compound & space group & system & theory & remark & result & measured \\
\hline
MgRb$_{2}$Cl$_{2}$Br$_{2}$ & I4/mmm & - & DFT-LDA & - & ΔH$_{f}$ -2.17 eV/atom & - \\
Ta$_{2}$S$_{5}$ & C2/c & - & evGW0@r2SCAN & - & calculated lowest direct band-gap energy E$_{dir}$ 1.372 eV & - \\
C$_{2}$N$_{2}$Se$_{3}$ & Pnma & - & r2SCAN+D4 & - & cell volume per atom 21.3 Å³ per atom & volume 21.99 Å³/atom (diffraction) \\
CoRu$_{7}$W$_{2}$ & P3m1 & +2.25% shear deformation between [1$\bar{1}$00] and [0001] & HSE06 hybrid DFT & doubtful: the cells may be in different spin or electronic states, so their differences needn't come from the stated change & net magnetization 0.17 μB/atom & - \\
CdZnGe$_{2}$P$_{2}$As$_{2}$ & C2 & - & DFT (PBEsol) & - & hole effective mass (harmonic mean over directions) 0.110 m_0 & - \\
VSc$_{2}$PO$_{8}$ & I$\bar{4}$m2 & 3 GPa & DFT (PBEsol) & - & hole effective mass (harmonic mean over directions) 4.931 m_0 & - \\
GaIn$_{2}$BNP$_{3}$ & P1 & (010) plane strained biaxially by +2%, remaining dimensions unchanged & evGW@r2SCAN & - & calculated band gap 0.64 eV & - \\
Na$_{2}$CsSb & R$\bar{3}$m & - & DFT (PBEsol) & - & density 3.347 g/cm³; mean nearest-neighbor separation 3.280 Å; cell parameter a 5.332 Å; unit-cell parameter c 18.17 Å; average Sb-site bond length (6 nearest neighbors) 3.147 Å & - \\
RuSrBa$_{2}$S$_{6}$ & I4/m & 1.5 GPa & r2SCAN meta-GGA & - & calculated band gap 0.00 eV & - \\
ScSb$_{3}$Se$_{4}$Te$_{2}$ & - & two-dimensional structure, uniaxial strain ε$_{yy}$ = +2%, y in-plane and ⊥ shortest lattice vector & HSE06 hybrid DFT & doubtful & ionization potential (IP) 6.01 eV & - \\
Zn$_{3}$Hg$_{3}$CdSe$_{7}$ & R3m & - & mTASK & - & median optical excitation energy 5.405 eV & - \\
ZrNbN & P4/nmm & - & DFT (PBEsol) & - & cell volume per atom 14.1 Å³ per atom & - \\
sulfur (S) & C2/c & +4.5% shear deformation between [010] and [001] & DFT-LDA & - & hole effective mass (harmonic mean over directions) 0.302 m_0; E$_{strain}$ 2.222 meV atom⁻¹; shearing stress (τ) 0.732 GPa & - \\
Ti5CrMn6 & Immm & - & BEEF-vdW & - & electronic density of states near the Fermi level (within about 0.4 eV) 0.989 states/eV per atom & - \\
As$_{8}$Te$_{3}$ & R$\bar{3}$m & biaxially strained by -3% in the (0001) plane & r2SCAN+D3(BJ) & - & calculated band gap 0.00 eV & - \\
CuOF & C2/m & - & r2SCAN meta-GGA & doubtful & density 4.568 g/cm³; mean nearest-neighbor separation 1.709 Å; cell parameter a 4.263 Å; length of lattice vector b 4.980 Å; unit-cell parameter c 6.933 Å; conventional-cell β 103.2 ° & - \\
YLa$_{2}$SbAs & Pmc2$_{1}$ & - & PET-MAD-S 1.6 (machine-learned potential) & without LO-TO splitting & highest optical phonon frequency at Γ 157 cm-1 & - \\
C$_{5}$H$_{7}$I$_{2}$N$_{5}$ & Pnma & - & r2SCAN+D3(BJ)+SOC & - & calculated lowest direct band-gap energy E$_{dir}$ 1.920 eV & - \\
epsilon-Ti2N & P42/mnm & -4.5% uniaxial strain along [001] & DFT (PBEsol) & - & cell volume per atom 11.7 Å³ per atom & unstrained Ti2N (P42/mnm): volume 12.37 Å³/atom (diffraction) \\
Ga$_{2}$Hf$_{6}$Ge & P4/mmm & - & MS2 & - & electronic density of states near the Fermi level (within about 0.2 eV) 1.019 states/eV per atom & - \\
Pd$_{5}$VTe & P4/mmm & -0.75% [001] uniaxial strain & HSE06 hybrid DFT & - & largest single-site spin moment (m$_{max}$) 1.944 μ_B & - \\
AgCuCd4 & C2/m & - & DFT (PBEsol) & - & cell volume per atom 17.9 Å³ per atom & - \\
CdPb$_{4}$S$_{4}$Se & R3m & - & HSE06 hybrid DFT & - & density 7.411 g/cm³; mean nearest-neighbor separation 2.920 Å; cell parameter a 4.175 Å; unit-cell parameter c 51.15 Å; average Cd-site bond length (6 nearest neighbors) 2.835 Å & - \\
SrCaO2 & P-3m1 & - & r2SCAN meta-GGA & - & cell volume per atom 15.3 Å³ per atom & - \\